## orthorhombic NiCdZnO3 (space group Imm2, orthorhombic)
MACE-MPA-0 (machine-learned potential) results
remark: without LO-TO splitting
highest phonon wavenumber at q = 0 (without LO–TO splitting): 487 1/cm

## tetragonal Cu2NBr (space group P-4m2, tetragonal)
PET-OMAD-S (machine-learned potential) results
remark: without LO-TO splitting
highest phonon wavenumber at q = 0 (without LO–TO splitting): 543 1/cm

## BaCaNb2O6 (space group P4/mmm)
SevenNet-l3i5 (machine-learned potential) results
remark: without LO-TO splitting
highest phonon wavenumber at q = 0 (without LO–TO splitting): 623 1/cm

## rhombohedral ordered Ge1.5Si1.5N4 (space group R3, rhombohedral)
PET-OMAD-S (machine-learned potential) results
remark: without LO-TO splitting
highest phonon wavenumber at q = 0 (without LO–TO splitting): 894 1/cm

## MgZnSe2 (space group P3m1)
PET-OMat-S (machine-learned potential) results
remark: without LO-TO splitting
highest phonon wavenumber at q = 0 (without LO–TO splitting): 280 1/cm

## AgCuCl2 (space group P3m1)
r²SCAN results
remark: without LO-TO splitting
highest phonon wavenumber at q = 0 (without LO–TO splitting): 260 1/cm

## HgMg3S2Se2 (space group P3m1)
PBEsol results
remark: without LO-TO splitting
highest phonon wavenumber at q = 0 (without LO–TO splitting): 358 1/cm

## trigonal Ge5Si (space group P3m1, trigonal), -2% biaxial strain in the (0001) plane
PBEsol results
remark: without LO-TO splitting
highest phonon wavenumber at q = 0 (without LO–TO splitting): 407 1/cm

## monoclinic ordered PdSi0.25Ge0.75 (space group Pm, monoclinic)
PET-OMat-S (machine-learned potential) results
remark: without LO-TO splitting
highest phonon wavenumber at q = 0 (without LO–TO splitting): 322 1/cm

## monoclinic ordered Al0.5In1.5O3 (space group Pm, monoclinic)
SevenNet-l3i5 (machine-learned potential) results
remark: without LO-TO splitting
highest phonon wavenumber at q = 0 (without LO–TO splitting): 707 1/cm

## AgNbO3 (space group Pm-3m)
PBEsol results
remark: without LO-TO splitting
highest phonon wavenumber at q = 0 (without LO–TO splitting): 501 1/cm

## 3R-indium monoselenide, +3% uniaxial strain along [0001], other dimensions held
optB88-vdW results
remark: without LO-TO splitting
highest phonon wavenumber at q = 0 (without LO–TO splitting): 215 1/cm
measured: unstrained InSe (gamma (layered), R3m): highest zone-centre phonon = 227 cm⁻¹ (Raman)